Calculated properties

Q: What does rev-vdW-DF2 give for Sn₃GeSe₄ [Cm, #8]?
A: The theoretical band gap Eg is 0.00 eV.

Task: estimate the GLLB-SC result for MgCdZnHgTe4 [Aem2].
Answer: theoretical band gap Eg 1.39 eV

Q: What does GGA-PBE give for a (101̄0)-oriented hcp Cu surface (13.1 Å film)?
A: The theoretical band gap Eg is 0.00 eV.
As measured, bulk Cu (Fm-3m) has a band gap of 0 eV (a metal, no gap).

Q: What does PBE0@PBE give for the (11-20) surface of CuPt-ordered InGaP2 [R3m] (4.0 Å film)?
A: The theoretical band gap Eg is 3.31 eV.
Measurements on bulk Ga0.5In0.5P (CuPt-ordered, R3m) find a band gap of 1.85 eV (298 K, ordered alloy, smallest gap observed).

Q: What does r²SCAN give for CdCaC₂O₆ [R3̄, #148]?
A: The theoretical band gap Eg is 4.11 eV.

Q: What does GGA-PBEsol give for Nb₃As [Pm3̄n, #223]?
A: The theoretical band gap Eg is 0.00 eV.
Experimentally, Nb3As (Ti3P type, P42/n) has a band gap of 0 eV (a metal, no gap).

Task: estimate the HSE06@PBE result for a sheet of bismuthinite (Bi2S3) [Pnma] (1 layer).
Answer: theoretical band gap Eg 2.18 eV
Experimentally, bulk Bi2S3 (orthorhombic, Pnma) has a band gap of 1.3 eV.

Q: What does r²SCAN give for a (100)-oriented Cd₅S₂Se₂Te surface [I4̄m2, #119] (4.3 Å film)?
A: The theoretical band gap Eg is 1.89 eV.

Q: What does HSE give for Zn₃CdMg₂Se₆ [P31m, #157]?
A: The theoretical band gap Eg is 2.68 eV.

Q: What does PBE+D3(BJ) give for K3NaBa2Sn2O8 [P1]?
A: The theoretical band gap Eg is 1.46 eV.

Task: estimate the r²SCAN result for a (010)-oriented In₃AgNa₂S₆ surface [C2/m, #12] (5.7 Å film).
Answer: theoretical band gap Eg 1.04 eV

Task: estimate the GGA-PBEsol result for a (010)-oriented LiAsSe₂ surface [Cc, #9] (13.5 Å film).
Answer: theoretical band gap Eg 0.60 eV
In the lab, bulk LiAsSe2 (Cc) shows a band gap of 1.06 eV (powder).

Q: What does r2SCAN+D3(BJ) give for a freestanding sheet of rhombohedral InSe (1 layer)?
A: The theoretical band gap Eg is 2.04 eV.
In the lab, InSe (R3m) shows a band gap of 1.62 eV (nanostructure, 4 layers, 300 K, Photoluminescence).

Task: estimate the HSE result for cubic CdS [F4̄3m, #216].
Answer: theoretical band gap Eg 2.08 eV
In the lab, CdS (F-43m) shows a band gap of 2.42 eV (sphalerite, 298 K).

Task: estimate the PBE0 result for Zn₆SeS₂Te₃ [P31m, #157].
Answer: theoretical band gap Eg 2.07 eV

Task: estimate the GGA-PBE result for the (001) surface of β-TaNO [P21/c] (7.7 Å film).
Answer: theoretical band gap Eg 2.00 eV
In experiments on bulk TaNO (P21/c), the band gap is 2.37 eV (powder, optical).